compound & symmetry & case & method & result & experimental value \\
\hline
MoN & P63/mmc & -0.5% uniaxial strain along [0001] & HSE12s & atomic volume 10 Å³ per atom & unstrained MoN (P63mc): volume 10.01 Å³/atom (diffraction) \\
ScGaSe2O6F2 & Pm & on the lattice of LuScSe2O6F2 & r2SCAN meta-GGA & average nearest-neighbor distance 1.808 angstrom; average distance from the Ga site to its 7 nearest neighbors 2.171 angstrom & - \\
rhombohedral Sn₃ZrS₇Se & No. 160 & on the lattice of TiSn3S7Se & r2SCAN meta-GGA & theoretical minimum direct band gap 0.845 eV & - \\
SrMg4S3O2 & Cm & - & r2SCAN meta-GGA & formation energy -2.1 eV atom⁻¹ & - \\